| compound | case | functional | computed lowest direct bandgap [eV] | expt. |
|---|---|---|---|---|
| 4H-SnS₂ | two-dimensional structure, 1 layer | PBE+D3(BJ) | 1.850 | bulk SnS2 (P-3m1): smallest direct gap = 2.88 eV (optical measurement) |